r²SCAN gives Cu2S (copper(I) sulfide) in P4_32_12 ([110] axis strained uniaxially by -1%) a lattice constant a of 4.048 Å, a lattice constant c of 10.64 Å, a density of 6.063 g/cm³, a mean distance to the nearest neighbour of 2.271 Å, a shortest distance from Cu to its first shell of neighbours of 2.270 Å and a longest distance from Cu to its first shell of neighbours of 2.754 Å. As measured, Cu2S (tetragonal, P41212) has a density of 5.93 g/cm³ (quenched high-pressure form, specific gravity). As measured, unstrained Cu2S (P43212) has a = 3.996, c = 11.287 Å (diffraction). r²SCAN gives an isolated sheet of WSeTe (remark: doubtful) an ionization energy of 4.71 eV. RPBE gives Zn2SnGeO6 in R3 a calculated band gap of 1.76 eV. PBEsol predicts that ordered GaAs0.75P0.25 in Pmm2 has a volume of 22.0 Å³ per atom. PW91 predicts that ordered W0.375Mo0.625N in Cm (remark: doubtful: it includes the strain energy of another functional's geometry) has a formation energy of -0.37 eV per atom. PBE predicts that a sheet of TlGaTe2 (-0.75% uniaxial strain in its plane, at right angles to a shortest lattice vector) (remark: doubtful) has an ionization energy of 4.60 eV. Stillinger-Weber (force field) gives ordered HgS0.5Se0.5 in P3m1 a volume of 26.6 Å³ per atom. PBEsol gives HfTiIr2Si4 in Pm (at 6 GPa) a volume of 14.1 Å³ per atom. PBE gives TaNb3C4 in Pm-3m a bulk modulus of 308 GPa. r²SCAN gives Ru2Ni2SiGe in P3m1 (at 2.5 GPa) a calculated band gap of 0.00 eV. SevenNet-l3i5 (machine-learned potential) predicts that ordered Ga0.625Al0.375N in Cm ([001] axis strained uniaxially by -0.75%) has an energy relative to the unstrained cell of 0.528 meV/atom and a uniaxial stress, positive in tension of -1.986 GPa. PBEsol predicts that V2SnPbH2 in Pmm2 has a volume of 12.9 Å³ per atom. PBEsol predicts that ZnPbBi2 in P4/mmm has a volume of 26.8 Å³ per atom. PW91 gives CsBiNb2O7 in P4/mmm a calculated band gap of 1.60 eV. PBE predicts that vacancy-ordered double perovskite Cs2TeCl6 in Fm-3m (-2.4% uniaxial strain along [110], other dimensions held) has an energy relative to the unstrained cell of 2.205 meV/atom and a uniaxial stress, positive in tension of -0.441 GPa. PBEsol gives an isolated sheet of MnFeP2S6 a lattice constant a of 5.865 Å, a mean distance to the nearest neighbour of 2.133 Å and a height between the outermost atoms of 3.126 Å. PBE predicts that SrCaCd2O4 in P4/mmm has a density of states within about 0.2 eV of the Fermi level of 0.096 states/eV per atom. PBE predicts that ZrAgGe in I4/mmm ([110] axis strained uniaxially by +0.5%) has a calculated band gap of 0.00 eV. r2SCAN+D4 gives SbBN2 in R3 an electron effective mass of 1.75 electron masses. PBE gives CoFe in P-6m2 (+6.75% shear strain between [0001] and [11-20]) (remark: not the ground state) a density of states within about 0.2 eV of the Fermi level of 1.508 states/eV per atom, a spin polarisation near the Fermi level of -71.94 %, a largest spin moment on one atom of 2.454 μB, an energy relative to the unstrained cell of 2.094 meV/atom and a shear stress of 0.318 GPa. Experimentally, unstrained CoFe (ordered CsCl type, Pm-3m) has an ordered moment of 3.05 μB (for Fe, approximate). PBEsol gives MgCdSSe in R3m ([0001] axis strained uniaxially by +1.2%) a lattice constant a of 4.149 Å, a lattice constant c of 20.52 Å, a density of 4.036 g/cm³, a mean distance to the nearest neighbour of 2.500 Å, a shortest distance from S to its first shell of neighbours of 2.450 Å and a longest distance from S to its first shell of neighbours of 2.544 Å. r²SCAN gives hexagonal molybdenum phosphide (under biaxial strain of +3.6% in the (0001) plane, other dimensions fixed) a density of states within about 0.2 eV of the Fermi level of 0.466 states/eV per atom, a mean Fermi velocity of 5.374 10⁵ m/s, an energy relative to the unstrained cell of 51.42 meV/atom and a mean in-plane stress, positive in tension of 14.87 GPa. PBEsol predicts that MnZnO3 in R32 ((0001) biaxial strain, ε = +3%) has a calculated band gap of 1.23 eV. PBE gives HgIn2S4 in P-42m a formation energy of -0.45 eV per atom. PBE gives Li2ZrMoO6 in R3 (remark: doubtful) an electron effective mass of 1.55 electron masses. PBE0@PBE gives an isolated sheet of Sn3PbS2Se2 (biaxially strained in plane by +0.75%) a calculated band gap of 2.36 eV. HSE06 gives Sn2SiGeO8 in Pmmm a calculated band gap of 2.95 eV. GLLB-SC predicts that Al2Ga2P3As in Pm (0.5 GPa) has an electron effective mass of 0.31 electron masses. PBE0@PBE predicts that Cd2Ga2O5 in P-3m1 has a calculated smallest direct gap of 2.788 eV. MACE-MPA-0 (machine-learned potential) predicts that Sr3ZrTiRuO9 in P3m1 has a volume of 13.2 Å³ per atom. r²SCAN gives Pb3SnTi2O9 in P4/mmm a formation energy of -2.26 eV per atom. PBE gives AlAg in Pm-3m (remark: doubtful) an energy relative to the P4/mmm structure of 53.06 meV/atom.